Calculated properties

Task: estimate the LDA result for D019 SnNi3 (under uniaxial strain of +2% in the [0001] direction).
Answer: density of states within about 0.2 eV of the Fermi level 0.647 states/eV per atom

Q: What does PBEsol give for rhombohedral Ni3Te4 (space group R-3m) (at a pressure of 20 GPa)?
A: The density of states within about 0.2 eV of the Fermi level is 0.582 states/eV per atom.

Q: What does r2SCAN+rVV10 give for Ti2AlC MAX phase (space group P63/mmc) (+4.5% biaxial strain in the (10-10) plane, other dimensions held)?
A: The density of states within about 0.2 eV of the Fermi level is 0.334 states/eV per atom.

Q: What does LDA give for TiMo2CrN4 (space group P3m1)?
A: The density of states within about 0.2 eV of the Fermi level is 0.489 states/eV per atom.

Q: What does HSE06 give for tetragonal PdPt2Si2 (space group P4/mbm)?
A: The density of states within about 0.2 eV of the Fermi level is 0.101 states/eV per atom.

Q: What does LAK give for tetragonal NbGeAs (space group P4/nmm)?
A: The density of states within about 0.2 eV of the Fermi level is 0.280 states/eV per atom.

Q: What does PBEsol+SOC give for Heusler AlCo2Ti (space group Fm-3m)?
A: The density of states within about 0.2 eV of the Fermi level is 0.493 states/eV per atom, the largest spin moment on one atom is 0.572 μB and the largest orbital moment on one atom, in size is 0.014 μB.
Experiment gives AlCo2Ti (Fm-3m) an ordered moment of 0.35 μB (for Co).

Q: What does PBEsol give for Al2TeS (space group P4/mmm)?
A: The density of states within about 0.2 eV of the Fermi level is 0.348 states/eV per atom and the mean Fermi velocity is 8.457 10⁵ m/s.

Task: estimate the LDA result for trigonal In3CuSc2 (space group P3m1).
Answer: density of states within about 0.2 eV of the Fermi level 0.273 states/eV per atom

Q: What does PBEsol+SOC give for LaY3Ag2 (space group P4/mmm) (+3.6% uniaxial strain along [110], other dimensions held)?
A: The density of states within about 0.2 eV of the Fermi level is 1.156 states/eV per atom, the energy relative to the unstrained cell is 8.754 meV/atom and the uniaxial stress, positive in tension is 2.877 GPa.

Q: What does r²SCAN give for orthorhombic NiSrGe2 (space group Cmcm) (-2.4% equibiaxial strain in (010))?
A: The density of states within about 0.2 eV of the Fermi level is 0.455 states/eV per atom, the energy relative to the unstrained cell is 8.722 meV/atom and the mean in-plane stress, positive in tension is -2.989 GPa.

Task: estimate the optB88-vdW result for rhombohedral TiFe2NiO6 (space group R3).
Answer: density of states within about 0.2 eV of the Fermi level 0.514 states/eV per atom, spin polarisation near the Fermi level -95.68 % and largest spin moment on one atom 3.655 μB